DFT results

* Sr<sub>2</sub>MnO<sub>3</sub> in Immm, #71: r2SCAN+rVV10 volume 14.5 A^3/atom
* Hf<sub>3</sub>W<sub>2</sub> in R-3m, #166: DFT (LDA) volume 18.3 A^3/atom
* La<sub>2</sub>NiP<sub>2</sub> in I4/mmm, #139, biaxially strained by +3% in the (100) plane: DFT (r2SCAN) mean density of states in a window of roughly ±0.2 eV centred on E<sub>F</sub> 0.267 states/eV per atom, energy difference ΔE with respect to the unstrained lattice 17.27 meV atom⁻¹, average of the two in-plane principal stresses (tension taken as positive) 3.599 GPa
* Hg<sub>2</sub>Ge<sub>2</sub>P<sub>3</sub>Bi in C2, #5: HSEsol calculated energy band gap 0.19 eV
* InBiS<sub>2</sub> in R3m, #160: DFT-PBEsol bulk modulus B<sub>0</sub> 35 GPa
* MgB<sub>2</sub>O<sub>4</sub> in C2/c, #15: DFT (r2SCAN) (remark: doubtful) hole eff. mass (directional harmonic avg.) 3.546 m_e
* CsRb<sub>3</sub>Fe<sub>2</sub>O<sub>4</sub> in Amm2, #38: hybrid DFT (HSE06) formation energy per atom -1.22 eV/atom
* HfPdGa<sub>2</sub> in P4/mmm, #123: HISS volume 16.4 A^3/atom
* ZrCuPdAl in F-43m, #216: mBEEF volume 15.6 A^3/atom
* InGaPBi in P3m1, #156: WC formation energy per atom -0.05 eV/atom
* V<sub>4</sub>WRu in Cmmm, #65, biaxially strained by -1% in the (001) plane: hybrid DFT (HSE06) volume 13.2 A^3/atom
* Mg<sub>2</sub>Hg<sub>2</sub>Se<sub>3</sub>Te in P3m1, #156, +2% (0001) biaxial strain, out-of-plane dimension fixed: DFT (r2SCAN) (remark: without LO-TO splitting) highest phonon wavenumber at q = 0 (without LO–TO splitting) 293 cm^-1
* SrYCuS<sub>3</sub> in Cmcm, #63: PET-OMAD-S (machine-learned potential) VRH shear modulus G 31.73 GPa, isotropic Young's modulus in the Voigt–Reuss–Hill (VRH) scheme 80.63 GPa, Poisson's ratio (Voigt–Reuss–Hill average) 0.271, polycrystalline longitudinal sound velocity 4.762 km s⁻¹, shear sound speed (polycrystalline) 2.671 km s⁻¹, θ<sub>D</sub> from elastic constants 321.1 K
* MgCdSi<sub>2</sub>Sb<sub>3</sub>P in P1, #1: DFT-PBEsol bulk modulus B<sub>0</sub> 54 GPa
* SrCO3 in R3m, +2% uniaxial strain along [1-100], other dimensions held: HSE12s lowest optical phonon frequency at Γ (imaginary shown as negative) 75.67 cm^-1
* TiCl<sub>4</sub> in I-42m, #121: rVV10 volume 28.5 A^3/atom; vs lab value: TiCl4 (P21/c): volume = 29.62 Å³/atom (150 K, diffraction)
* chalcopyrite AgAlS<sub>2</sub>, +2% [001] uniaxial strain: DD-PBE0 calculated energy band gap 3.37 eV; vs lab value: unstrained AgAlS2 (I-42d): band gap = 3.13 eV (single crystal, room-temperature gap)
* NOClF<sub>4</sub> in I4cm, #108, pressurized to 4.5 GPa: vdW-DF2 volume 12.9 A^3/atom
* montroydite (HgO) in Pnma, #62, biaxially strained by +1% in the (001) plane: r2SCAN+D3(BJ) (remark: without LO-TO splitting) highest phonon wavenumber at q = 0 (without LO–TO splitting) 596 cm^-1
* ZrRu<sub>2</sub>In in Fm-3m, #225: DFT (r2SCAN) formation energy per atom -0.46 eV/atom
* Sn<sub>2</sub>Ge<sub>2</sub>S<sub>3</sub>Se in Cm, #8, biaxially strained by -2% in the (001) plane: DFT-PBEsol volume 21.8 A^3/atom
* CsRbLi2Te2 in P4mm, on the lattice of CsKLi2Te2: AM05 calculated energy band gap 2.38 eV
* Hf2Ti2CN3 in P3m1: DFT (r2SCAN) resistivity ρ at 300 K 32.1 uOhm cm
* AgCu<sub>2</sub>PS<sub>4</sub> in Pmn2<sub>1</sub>, #31, biaxially strained by +0.8% in the (001) plane: DFT (r2SCAN) longest P bond length in the first coordination shell 2.088 Å, strain perpendicular to the (001) plane -0.555 %